Simulation summary

r2SCAN+rVV10 predicts that CsCl-type RbBr (Pm-3m) has a B0 of 20 GPa. As measured, it has a bulk modulus of 16.3 GPa (extrapolated to zero pressure, where this structure is unstable, at 300 K, by x-ray diffraction under compression, on a polycrystal). r2SCAN+U gives Cu3HgO4 (P-1) a maximum local magnetic moment of 0.63 μ_B, a saturation magnetization of 0.00 T and an energy advantage of parallel spin alignment over the best alternative arrangement of -33 meV per magnetic atom. DFT (r2SCAN) gives Ca2Fe3O7 (P21) a formation energy per atom of -2.15 eV/atom. DFT (r2SCAN) gives α-lithium aluminate a formation energy per atom of -2.97 eV/atom. Experiment gives LiAlO2 (P41212) a formation enthalpy of -1190 kJ/mol (298 K, Kubaschewski's thermochemical tables).